Simulation summary

We ran r²SCAN+rVV10 on half-Heusler HfRhBi and found that its volume is 21.4 Å³/atom. When CaAsN in P2_1/m, No. 11 is calculated with PET-OMAD-S (machine-learned potential), the volume is 18.0 Å³/atom. When CuAuSn in I4/mmm, No. 139 (uniaxial [110] strain of +1.5%) is calculated with DFT (PBEsol), the volume is 17.8 Å³/atom. We ran r²SCAN+D3(BJ) on V2Se3Te in P-6m2, No. 187 and found that its volume is 21.7 Å³/atom. When B2 MnPd ((001) in-plane biaxial strain of +1.2%) is calculated with hybrid DFT (HSE06) (remark: not the ground state), the volume is 15.5 Å³/atom. When unstrained MnPd (Pm-3m) is measured, the volume is 15.63 Å³/atom (diffraction). When scheelite-type scandium vanadate ((001) in-plane biaxial strain of -1.5%) is calculated with vdW-DF2, the volume is 11.1 Å³/atom. Experiment gives unstrained ScVO4 (I41/amd) a volume of 11.79 Å³/atom (296 K, diffraction). When Zr6ZnAg in Pm-3 is calculated with DFT (r2SCAN), the volume is 21.0 Å³/atom. When Cu2SnSTeSe in P2_1, No. 4 is calculated with DFT (PBEsol), the volume is 23.3 Å³/atom. When AgAuTe2 in P3m1, No. 156 is calculated with optB88-vdW, the volume is 32.0 Å³/atom. We ran DFT (r2SCAN) on LaPtSi2 in R-3m, No. 166 and found that its volume is 19.8 Å³/atom. When NdIr2 in Fd-3m, No. 227 is calculated with LDA+U, the volume is 18.0 Å³/atom. As measured, NdIr2 (Fd-3m) has a volume of 18.33 Å³/atom (diffraction). We ran r²SCAN+SOC on Zr3Hf3Ge2Si in P-62m, No. 189 and found that its volume is 19.6 Å³/atom. When NiAl4Ga in P4/mmm is calculated with TM, the volume is 16.2 Å³/atom. We ran hybrid DFT (HSE06) on Ge4C in R3m, No. 160 ((0001) in-plane biaxial strain of +2%) and found that its volume is 19.0 Å³/atom. When Ga2NSb in Pmc21 (at 2 GPa) is calculated with DFT (r2SCAN), the volume is 18.3 Å³/atom. We ran rVV10 on MoO2Br2 (molybdenum dibromide dioxide) in Cc, No. 9 and found that its volume is 22.7 Å³/atom. We ran SevenNet-0 (machine-learned potential) on Ge3Si2C in P3m1, No. 156 ((10-10) in-plane biaxial strain of -1%) and found that its volume is 17.9 Å³/atom. When Ti3MoAl4 in C2/m, No. 12 is calculated with PET-OMAD-S (machine-learned potential), the volume is 15.4 Å³/atom. When In3AlN4 in Pm is calculated with hybrid DFT (HSE06), the volume is 14.1 Å³/atom. We ran DFT (PBEsol) on B3 magnesium telluride and found that its volume is 33.4 Å³/atom. Experiment gives MgTe (P63mc) a volume of 32.42 Å³/atom (diffraction). We ran DFT (r2SCAN) on GaAl2As2Sb in Pm, No. 6 and found that its volume is 24.8 Å³/atom. We ran HISS+SOC on ZnCdAs2O7 in Cc, No. 9 and found that its volume is 12.7 Å³/atom. When zinc-blende copper(II) oxide is calculated with MS-B86bl, the volume is 11.5 Å³/atom. In the lab, CuO (C2/c) shows a volume of 9.85 Å³/atom (diffraction). We ran DFT (r2SCAN) on Ti4ZnInN2 in P-6m2, No. 187 and found that its volume is 13.7 Å³/atom.